## HgK2GeSe4 (100) (space group I-42m, No. 121), 15.9 Å film
LDA results
CBM depth below vacuum: 4.16 eV

## AlBiTe3 (001) (space group P21/m, No. 11), 21.4 Å film
r2SCAN+D3(BJ)-ATM results
CBM depth below vacuum: 4.01 eV

## Ca2CdAsBi (110) (space group Cmc21, No. 36), 8.6 Å film
r²SCAN results
CBM depth below vacuum: 2.52 eV

## LiCN4H2O, Si_{C} center in a sheet, 1 in 4
r2SCAN+D4 results
remark: doubtful
CBM depth below vacuum: 1.95 eV

## ZnNa2PH (100) (space group P21/m, No. 11), 17.9 Å film
HISS results
CBM depth below vacuum: 0.83 eV

## NaSnBr3 (space group Cmc21), sheet, 2 layers
HISS results
CBM depth below vacuum: 3.77 eV

## ordered HfPtS1.5Se2.5, two-dimensional structure
r2SCAN+D3(BJ)-ATM results
remark: doubtful
CBM depth below vacuum: 5.00 eV

## InAg2ScO4 (10-10) (space group P-3m1, No. 164), 11.2 Å film
r²SCAN results
CBM depth below vacuum: 4.42 eV

## AgPS (space group Pnma), (100) surface, 5.9 Å film
r2SCAN+rVV10 results
CBM depth below vacuum: 4.55 eV

## CoPS3 (space group C2/m, No. 12), two-dimensional structure, 2 layers
LDA results
CBM depth below vacuum: 5.09 eV

## CuNbO3 (space group P-1), (010) surface, 9.0 Å film
HISS results
CBM depth below vacuum: 3.70 eV

## CoAlCl6 (space group C2), sheet, 1 layer
r2SCAN+rVV10 results
CBM depth below vacuum: 5.46 eV

## BaTa2O6 (space group C2/m), (010) surface, 7.8 Å film
PBEsol results
CBM depth below vacuum: 2.54 eV

## Tl2Se3 (010) (space group C2/c, No. 15), 12.6 Å film
GAM results
CBM depth below vacuum: 3.63 eV

## SnPb4S4Te (11-20) (space group R3m, No. 160), 4.2 Å film
WC results
CBM depth below vacuum: 3.23 eV

## AuNaSe2 (010) (space group P21/c, No. 14), 4.2 Å film
HISS results
CBM depth below vacuum: 3.27 eV

## ordered Ga0.8Al0.2As (100) (space group Imm2, No. 44), 8.1 Å film
optB88-vdW results
CBM depth below vacuum: 3.94 eV

## TlCdSbBr6 (space group P312), (11-20) surface, 7.1 Å film
r2SCAN+rVV10 results
CBM depth below vacuum: 3.75 eV

## HfCu2Rb2Te4 (010) (space group C2/m, No. 12), 8.3 Å film
r²SCAN results
CBM depth below vacuum: 2.60 eV

## UO3 (space group P212121), (100) surface, 7.8 Å film
HISS results
CBM depth below vacuum: 4.12 eV

## SiS (space group Cmc21, No. 36), two-dimensional structure, 1 layer
LDA results
CBM depth below vacuum: 4.94 eV

## zinc-blende BP (110) (space group F-43m, No. 216), 9.6 Å film
PBEsol results
CBM depth below vacuum: 5.18 eV

## ordered MgS0.5Se0.5 (100) (space group Pmmn, No. 59), 7.5 Å film
HSE06@PBE results
CBM depth below vacuum: 3.31 eV

## beta-AlLiH4 (001), 5.2 Å film
HSE06 results
CBM depth below vacuum: 1.75 eV

## ordered In0.25Ga0.75P0.5As0.5 (010) (space group Cm, No. 8), 4.0 Å film
HSE06@PBE results
CBM depth below vacuum: 3.38 eV

## RbTlCdSe2 (space group C2/m), (010) surface, 6.6 Å film
PBEsol+D3(BJ) results
CBM depth below vacuum: 2.29 eV

## MnInF3 (100) (space group Ama2, No. 40), 6.1 Å film
BEEF-vdW results
remark: not the ground state
CBM depth below vacuum: 3.13 eV

## MoBaSbO6 (11-20) (space group P312, No. 149), 10.8 Å film
r2SCAN-L results
CBM depth below vacuum: 4.35 eV

## HgBeS2 (11-20) (space group R3m, No. 160), 9.3 Å film
LDA+SOC results
CBM depth below vacuum: 4.56 eV

## ZrSe2 (space group R-3m, No. 166), two-dimensional structure, 1 layer
LDA results
CBM depth below vacuum: 5.39 eV
expt.: ZrSe2 (P-3m1): electron affinity = 5.02 eV ((001) face, photoemission threshold minus known band gap)

## Al2NP (010) (space group Cm, No. 8), 5.2 Å film
PBEsol results
CBM depth below vacuum: 4.44 eV

## Pt2Se3Te (space group P21/m), sheet, 1 layer
r²SCAN results
CBM depth below vacuum: 4.86 eV